{"formula": "orthorhombic Pt2AgB", "sg": "Cmmm", "xc": "DFT (PBEsol)", "volume per atom [Å3/atom]": 14.3}
{"formula": "calcium ferrite-type CaAl2O4", "xc": "r²SCAN+D3(BJ)", "volume per atom [Å3/atom]": 9.3, "lab value": "CaAl2O4 (P21/c): volume = 12.73 Å³/atom (diffraction)"}